DFT results

ordered ZrSe1.5S1.5 in Pm, No. 6 / G0W0 from r²SCAN / electrons' onset of fast impact ionisation by G0W0 5.46 eV / calculated band gap by G0W0, as the ionisation rates use it 1.55 eV / holes' onset of fast impact ionisation by G0W0 4.4 eV / lifetime of electrons 15 eV above the conduction bottom by G0W0 0.55 fs
1T-TiSe2 / DFT-PBEsol / shear modulus 26 GPa / Young's modulus 63 GPa
NbVO4 in P21/c, No. 14 / r²SCAN+U (remark: without LO-TO splitting) / highest zone-center phonon frequency 811 cm⁻¹
Ho5CuS4 in C2/m, No. 12 / hybrid DFT (HSE06) (remark: without scattering by electrons; metallic, and in good metals electrons carry most of the heat; the lattice part leaves out scattering by electrons, so may be too high) / lattice thermal conductivity along a at 300 K by the Boltzmann equation in HSE06 11.62 W/(m K) / lattice thermal conductivity along b at 300 K by the Boltzmann equation in HSE06 13.47 W/(m K) / lattice thermal conductivity along c at 300 K by the Boltzmann equation in HSE06 11.55 W/(m K) / mean lattice thermal conductivity with one isotope of each element at 300 K by the Boltzmann equation in HSE06 12.09 W/(m K) / lattice thermal conductivity in its best direction at 300 K by the Boltzmann equation in HSE06 13.47 W/(m K)
ordered Hg0.2Zn0.8S in R3m, No. 160 / r²SCAN+rVV10 / net magnetic moment 0.0 μB per atom
KNb3O8 in P21/m, No. 11 / hybrid DFT (HSE06) / calculated band gap 4.2 eV [measured: KNb3O8 (Cmcm): optical gap 3.7 eV (at an unstated temperature, on a powder)]
Sc3Ir2Cu in P-3m1 / DFT (r2SCAN) / net magnetic moment 0.0 μB per atom
Sc2ZnSi2 in C2/m, No. 12 / DFT (r2SCAN) / density 4.10 g/cm³ / energy above competing phases 40 meV/atom / cohesive energy 4.43 eV/atom / states at Fermi level 0.50 per eV per atom
Bi2CuFeO6 in R3, No. 146 / r²SCAN+U / largest longitudinal piezoelectric strain coefficient 33.6 pC/N / largest longitudinal piezoelectric stress coefficient 4.00 C/m² / largest transverse coefficient e31,f of a clamped film 2.71 C/m² / hydrostatic piezoelectric coefficient 22.3 pC/N / least principal strain coefficient in a field along the polar axis 2.5 pC/N / largest piezoelectric shear coefficient 62.1 pC/N
ScCoGe in Pnma, No. 62 / DFT (r2SCAN) / calculated band gap 0.0 eV
(110) MgPt7 surface in Fm-3m, No. 225 / DFT (r2SCAN) / work function 5.0 eV
Sb3Te in Cmcm, No. 63 / HSE06 with spin-orbit coupling / band gap by HSE06 with spin-orbit coupling 0.00 eV / topological band gap by HSE06 0.00 eV
TlTeI3 in P21/c, No. 14 / r²SCAN+rVV10 / formation energy -0.3 eV per atom
Sc2Pd5Ag in Pbam, No. 55 / DFT (r2SCAN) / net magnetic moment 0.0 μB per atom
Mn2AlCr3S8 in R-3m, No. 166 / DFT (r2SCAN) / free path beyond which half of the heat is carried at 300 K by the Boltzmann equation in r2SCAN 150.3 nm / share of the heat-carrying phonons' scattering that is by four-phonon collisions at 300 K by the Boltzmann equation in r2SCAN 3.9 %
Zn4TeS3 in Pmn21 / r²SCAN+rVV10 / shear modulus 32 GPa / Young's modulus 83 GPa
Cu2CdGeTe2Se2 in C2, No. 5 / hybrid DFT (HSE06) / calculated band gap 0.8 eV
MgGeAs2 in I-42d / DFT (r2SCAN) / volume 25 Å³ per atom
LaAu3Si2 in C2/m / r²SCAN, with independent particles / film's extinction coefficient k at 365 nm 2.37 / film's refractive index n at 365 nm 2.36
SrCoGa4 in Pmma, (101) surface, no spin / DFT-PBEsol / work function 3.4 eV
Mg3Te2Se in Cmc21, No. 36 / r²SCAN+rVV10 / bulk modulus 42 GPa
L12 AgAu3 / DFT (r2SCAN) / spin polarisation of the current, negative for the minority spin 0.00 % / lowest plasma frequency of any direction 8.53 eV / highest plasma frequency of any direction 8.53 eV / resistivity times mean free path 9.6 10⁻¹⁶ Ω m² / resistivity times mean free path, along the best axis 9.6 10⁻¹⁶ Ω m² / resistivity times mean free path, along the worst axis 9.6 10⁻¹⁶ Ω m²
chalcopyrite BeGeAs2 / Boltzmann equation in r²SCAN+rVV10 / share of the lattice thermal conductivity that is tunnelling between modes at 300 K by the Boltzmann equation in r2SCAN 0.29 % / ratio of the best direction's lattice thermal conductivity to the worst's at 300 K by the Boltzmann equation in r2SCAN 1.04 / lattice thermal conductivity in its worst direction at 300 K by the Boltzmann equation in r2SCAN 45.95 W/(m K) / mean width of the phonons, as a share of their frequency, at 300 K by the Boltzmann equation in r2SCAN 0.24 % / mean lattice thermal conductivity in r2SCAN with dispersion forces at 300 K 47.1 W/(m K)
(111) FeAl3 surface in P42/mnm, No. 136, NSP calculation / DFT (r2SCAN) / surface energy 1.9 J/m²